When NiAs-type PtSn (P6_3/mmc) (-1% uniaxial strain along [11-20]) is calculated with MACE-MPA-0 (machine-learned potential), the total energy per atom referenced to zero strain is 0.491 meV/atom and the uniaxial stress σ (positive in tension) is -0.740 GPa. When monoclinic WTi2VO8 (C2/m) (+1% biaxial strain in the (010) plane) is calculated with GGA-PBE, the volume per atom is 11.1 Å3/atom. We ran r2SCAN meta-GGA on LiAuF6 (R-3) (-1.6% biaxial strain in the (0001) plane) and found that its total energy per atom referenced to zero strain is 0.725 meV/atom and its average in-plane stress (tensile positive) is -0.642 GPa. We ran HSE06@PBE on trigonal InGaPAs (P3m1) (-1% uniaxial strain along [0001]) and found that its calculated minimum direct energy gap is 0.777 eV. We ran MACE-MPA-0 (machine-learned potential) on hexagonal thorium monosilicide (P6_3/mmc) (started as NiAs type) and found that its formation enthalpy is -0.32 eV per atom. Measurements on ThSi (Pnma) find a formation enthalpy of -126 kJ/mol, or -0.653 eV/atom (298 K). When orthorhombic SnSi5 (Imm2) (-3% biaxial strain in the (001) plane, other dimensions held) is calculated with GGA-PBEsol (remark: without LO-TO splitting), the highest phonon wavenumber at q = 0 (without LO–TO splitting) is 533 1/cm. We ran GGA-PBEsol on hexagonal Sc2InGaS6 (P-6m2) and found that its calculated electronic band gap is 0.16 eV. We ran DFT-LDA on rhombohedral ordered In0.4Al0.6As (R3m) (+1% biaxial strain in the (0001) plane) and found that its volume per atom is 24.7 Å3/atom. We ran GGA-PBEsol on cubic In3Bi (Fm-3m) (on the lattice of Li3Bi) (remark: doubtful) and found that its average DOS within approximately ±0.2 eV of the Fermi level is 0.509 states/eV per atom and its average Fermi velocity is 11.07 10⁵ m/s. We ran GGA-PBE on orthorhombic InNa3Se2 (Pmmm) (remark: doubtful: the k-mesh, or the interpolation on it, may be too coarse) and found that its volume per atom is 32.5 Å3/atom. When HfZr2TiO8 (Pm) is calculated with DFT-LDA, the volume per atom is 19.4 Å3/atom. When a 2D form of BiSb5Se3Te6 (-0.75% uniaxial strain along a shortest lattice vector) is calculated with revPBE+D3(BJ), the electron affinity is 4.16 eV. When monoclinic TeSe (C2) (C2 order with 33% unlike pairs) is calculated with GGA-PBE (remark: doubtful: it includes the strain energy of another functional's geometry), the formation enthalpy is 0.04 eV per atom. We ran GGA-PBE on TaFeSb (F-43m) (on the lattice of VFeSb) and found that its largest atomic spin magnetic moment is 0.000 μ_B. When bcc ruthenium is calculated with GGA-PBE, the volume per atom is 14.2 Å3/atom. When Ru (P63/mmc) is measured, the volume is 13.55 Å³/atom (diffraction). When orthorhombic AlB3N2As2 (Pmm2) (at 6 GPa) is calculated with GW (G0W0@PBE), the calculated minimum direct energy gap is 0.820 eV. When rhombohedral ordered Mg0.5Cd0.5Te (R3m) is calculated with GGA-PBE, the min. optical phonon freq. at Γ (imag. as negative) is 23.20 1/cm. When BiSbTe3 (C2) is calculated with GGA-PBE, the volume per atom is 37.3 Å3/atom. We ran GGA-PBE on hexagonal TaVN2 (P-6m2) (-2.4% biaxial strain in the (10-10) plane) (remark: doubtful) and found that its total energy per atom referenced to zero strain is 29.30 meV/atom. When monoclinic Zn2SiGeP4 (Pc) (+1.2% biaxial strain in the (010) plane) is calculated with PET-OMat-S+D3(BJ) (machine-learned potential), the total energy per atom referenced to zero strain is 3.111 meV/atom and the average in-plane stress (tensile positive) is 2.138 GPa. When In2TeS (R-3m) is calculated with PET-OMat-S (machine-learned potential), the modulus of rigidity (Hill average) is 12.73 GPa, the Young's modulus E in the Hill approximation is 35.01 GPa, the C11 is 68.74 GPa, the C12 is 42.48 GPa, the C13 is 36.99 GPa and the C33 is 54.29 GPa. When monoclinic ordered PdGe0.25Si0.75 (Pm) (-2% biaxial strain in the (010) plane) is calculated with GGA-PBE, the volume per atom is 15.3 Å3/atom. When monoclinic ordered In2S2.5Se0.5 (C2) (+1% uniaxial strain along [100], other dimensions held) is calculated with DFT-LDA, the mean nearest-neighbour (NN) spacing is 2.550 Å, the shortest In nearest-neighbour distance is 2.532 Å and the longest In–neighbour distance in the first coordination sphere is 2.742 Å. We ran GGA-PBE on trigonal Cd2ZnCl6 (P-3m1) (+3% uniaxial strain along [11-20]) and found that its calculated minimum direct energy gap is 3.657 eV.